Simulation summary

## Sc4RuIr3 [I4/mmm]
PET-OMat-S (machine-learned potential) results
remark: without LO-TO splitting
highest Γ-point phonon frequency: 339 cm⁻¹

## ordered InAs0.25P0.75 [Pm-3m], -1% uniaxial strain along [110]
r²SCAN results
remark: without LO-TO splitting
highest Γ-point phonon frequency: 250 cm⁻¹

## CaSc2ZrO6 [R3], at 7.5 GPa
GGA-PBEsol results
remark: without LO-TO splitting
highest Γ-point phonon frequency: 688 cm⁻¹

## ordered Cs0.4Li0.6At [C2/m], +3.6% biaxial strain in the (100) plane
GGA-PBEsol results
remark: without LO-TO splitting
highest Γ-point phonon frequency: 281 cm⁻¹

## Sc4In2CN [P-3m1]
PET-MAD-S 1.6 (machine-learned potential) results
remark: without LO-TO splitting
highest Γ-point phonon frequency: 535 cm⁻¹

## BeOsSi [I4mm]
PET-OMat-S (machine-learned potential) results
remark: without LO-TO splitting
highest Γ-point phonon frequency: 557 cm⁻¹

## CuGaSe2 [P-4m2]
HSE results
remark: without LO-TO splitting
highest Γ-point phonon frequency: 268 cm⁻¹
measured: CuGaSe2 (I-42d): highest zone-centre phonon = 257 cm⁻¹ (polarised infrared reflectivity)

## Mo2SiP [P4mm]
GGA-PBEsol results
remark: without LO-TO splitting
highest Γ-point phonon frequency: 373 cm⁻¹

## Rb2Li2SiO4 [C2/m]
GGA-PBEsol results
remark: without LO-TO splitting
highest Γ-point phonon frequency: 770 cm⁻¹

## Nb2Mo3 [I4/mmm]
HSE results
remark: without LO-TO splitting
highest Γ-point phonon frequency: 273 cm⁻¹

## Pb2Sb2STe4 [R3m]
r2SCAN+rVV10 results
remark: without LO-TO splitting
highest Γ-point phonon frequency: 208 cm⁻¹

## InGaPBi [P3m1], on the lattice of InGaPSb
WC results
remark: without LO-TO splitting
highest Γ-point phonon frequency: 345 cm⁻¹

## Ba2LaBiO6 [R-3]
GGA-PBEsol results
remark: without LO-TO splitting
highest Γ-point phonon frequency: 632 cm⁻¹

## ordered Ga0.25Al0.75P0.75Sb0.25 [Amm2]
GFN1-xTB (tight binding) results
remark: without LO-TO splitting
highest Γ-point phonon frequency: 384 cm⁻¹

## trigonal Li2ZrF6
r²SCAN results
remark: without LO-TO splitting
highest Γ-point phonon frequency: 579 cm⁻¹

## Hf3InB [Pm-3m]
HSE results
remark: without LO-TO splitting
highest Γ-point phonon frequency: 638 cm⁻¹